Computed values

With PBE+D3(BJ), we obtain for trigonal WNbS3Se in P3m1, #156 a density of states within about 0.2 eV of the Fermi energy of 0.457 states/eV per atom.
With Stillinger-Weber (force field), we obtain for HgZnSSe in R3m an elastic tensor component C44 of 25.63 GPa, a VRH Poisson's ratio of 0.323, a longitudinal sound velocity vl (polycrystalline) of 4.076 km s⁻¹, a transverse sound velocity vt of the polycrystalline aggregate of 2.083 km s⁻¹ and a Debye characteristic temperature from elastic data of 240.8 K.
With PBEsol, we obtain for orthorhombic Fe2CoPdNi4 in Pmmm, #47 (uniaxial strain ε = -0.75% along [010]) a maximum first-shell Ni–neighbour separation r_max of 2.556 Å and a mean lateral strain ε_lat of 0.264 %.
With r2SCAN, we obtain for cubic TiNi4Al in F-43m, #216 (-2.4% biaxial strain parallel to (001)) a density of states within about 0.2 eV of the Fermi energy of 0.775 states/eV per atom, an E(ε) − E(0) of 12.82 meV/atom and a mean in-plane normal stress in the tension-positive convention of -7.198 GPa.
Calculations on orthorhombic TiMo2ReS8 in Pmm2, #25 with r²SCAN+SOC (remark: doubtful: it includes the strain energy of another functional's geometry) yield a formation energy from the elements of -0.9 eV/atom.
Calculations on tetragonal ZrWSe5 in I4mm, #107 (at a pressure of 6 GPa) with GFN1-xTB (tight binding) yield a density of states within about 0.2 eV of the Fermi energy of 0.547 states/eV per atom.
Calculations on tetragonal Gd2Pd2Pb in P4/mbm, #127 with PBEsol yield a density of states within about 0.2 eV of the Fermi energy of 0.613 states/eV per atom, a spin polarisation near the Fermi level of 3.95 % and a maximum site-projected spin moment of 6.796 μB.
Calculations on In2AlGaP3As in Amm2 with r2SCAN yield a calculated lowest direct bandgap of 1.151 eV.
Calculations on tetragonal tungsten silicide (-0.75% biaxial strain parallel to (100)) with PET-OMat-S (machine-learned potential) yield a frequency of the lowest Γ-point optical mode (negative values denote imaginary frequencies) of 256.9 cm⁻¹.
With PBEsol, we obtain for hexagonal Co6ZrSiGe5 in P6mm, #183 (at a pressure of 2.5 GPa) a volumetric change of -1.226 %.
Calculations on hexagonal CrSe2 (chromium diselenide) in P6_3/mmc, #194 with rVV10 yield a volume of 19 Å^3/atom.
With MACE-MPA-0 (machine-learned potential), we obtain for CuPt-ordered GaAlAs2 in R3m (remark: without LO-TO splitting) a highest-frequency Γ mode without LO–TO splitting of 330 cm⁻¹.
Calculations on rhombohedral Sc6AlN7 in R-3m, #166 with PBEsol yield a ρ of 4.361 g/cm³, an average nearest-neighbour interatomic distance of 2.200 Å, a length of lattice vector a of 3.124 Å, a cell parameter along the c axis of 53.38 Å and a mean Al-site bond distance (CN = 6) of 2.125 Å.
With SevenNet-0 (machine-learned potential), we obtain for Ca3In2Sb4 in Pnnm (remark: without LO-TO splitting) a highest-frequency Γ mode without LO–TO splitting of 146 cm⁻¹.
With PBEsol, we obtain for tetragonal ordered Cd0.5Hg0.5Se in P-4m2, #115 (+1% biaxial strain parallel to (001)) an E(ε) − E(0) of 0.502 meV/atom and a mean in-plane normal stress in the tension-positive convention of 0.343 GPa.
With PBE, we obtain for Nb4C2PS in P-6m2 (+2.4% biaxial strain in the (0001) plane, other dimensions held) a density of states within about 0.2 eV of the Fermi energy of 0.416 states/eV per atom, an E(ε) − E(0) of 20.31 meV/atom and a mean in-plane normal stress in the tension-positive convention of 9.517 GPa.
With r2SCAN, we obtain for RuIn3 in P42/mnm (-3% uniaxial strain along [001]) a mh* (harmonic average over directions) of 0.630 m_e, an E(ε) − E(0) of 5.175 meV/atom and an applied uniaxial stress (σ > 0 for tension) of -2.351 GPa.
Calculations on GeSi3 in P-4m2 (-3% biaxial strain in the (001) plane) with PBEsol yield a frequency of the lowest Γ-point optical mode (negative values denote imaginary frequencies) of 106.8 cm⁻¹.
Calculations on rhombohedral Ti4WC2N3 in R3m, #160 with r2SCAN yield a ρ of 7.425 g/cm³, an average nearest-neighbour interatomic distance of 2.129 Å, a length of lattice vector a of 3.028 Å, a cell parameter along the c axis of 37.28 Å and a mean W-site bond distance (CN = 6) of 2.172 Å.
With LDA, we obtain for orthorhombic AgPd2Au in Cmmm, #65 a density of states within about 0.2 eV of the Fermi energy of 0.542 states/eV per atom and a ⟨vF⟩ of 6.150 10⁵ m/s.
Calculations on FeCo3 in P4/mmm with r2SCAN yield a magnetic moment of 2.0 μ_B/atom.
With WC, we obtain for cubic Ga3SbN4 in P-43m, #215 a density of states within about 0.2 eV of the Fermi energy of 0.264 states/eV per atom.
Calculations on trigonal Sn3N4 (tritin tetranitride) in P31c, #159 with PET-OMat-S (machine-learned potential) yield an elastic tensor component C44 of 46.96 GPa, a VRH Poisson's ratio of 0.321, a Vickers hardness (empirical model) of 7.159 GPa, a longitudinal sound velocity vl (polycrystalline) of 5.649 km s⁻¹, a transverse sound velocity vt of the polycrystalline aggregate of 2.903 km s⁻¹ and a Debye characteristic temperature from elastic data of 373.7 K. Experimentally, Sn3N4 (Fd-3m) has a Vickers hardness of 11 GPa (load 1 N).
With PBEsol, we obtain for Ti2GeSiO8 in C2/m an electron band mass of 0.66 m_e.
With r2SCAN, we obtain for trigonal FeCo4Ni in P3m1, #156 (ε_biax = +1% in the (0001) plane, all other strains zero) a density of states within about 0.2 eV of the Fermi energy of 0.651 states/eV per atom, a spin polarisation near the Fermi level of -61.08 % and a maximum site-projected spin moment of 2.737 μB.
Calculations on monoclinic ordered W0.6Mo0.4 in C2/m, #12 (-1.6% biaxial strain parallel to (001)) with PET-OMat-S (machine-learned potential) yield an E(ε) − E(0) of 13.49 meV/atom and a mean in-plane normal stress in the tension-positive convention of -8.607 GPa.
Calculations on cubic barium zirconium oxide in Pm-3m, #221 (uniaxial strain ε = -2.4% along [111]) with GLLB-SC yield a mh* (harmonic average over directions) of 1.427 m_e.
Calculations on tetragonal NiO (nickelous oxide) in P4_2/mmc, #131 with r2SCAN yield a volume of 10 Å^3/atom. Experiment gives NiO (Fm-3m) a volume of 9.08 Å³/atom (diffraction).
With r2SCAN, we obtain for YScAlN3 in Imm2 a mh* (harmonic average over directions) of 0.432 m_e.
With PBEsol, we obtain for monoclinic FeCd13 in C2/m, #12 a minimum distance from Cd to its nearest neighbors of 2.841 Å and a maximum first-shell Cd–neighbour separation r_max of 3.594 Å.
With PBE, we obtain for tetragonal HfCu2Al in P4mm, #99 a density of states within about 0.2 eV of the Fermi energy of 0.512 states/eV per atom, a ⟨vF⟩ of 4.610 10⁵ m/s, an isotropic shear modulus μ (Hill approximation) of 46.79 GPa, a VRH Young's modulus of 124.6 GPa, an elastic tensor component C11 of 149.1 GPa and an elastic tensor component C12 of 115.3 GPa.
With PBE, we obtain for hexagonal Cu4AlSi in P-6m2, #187 (fixed Ni4AlSi cell) a calculated band gap of 0.0 eV.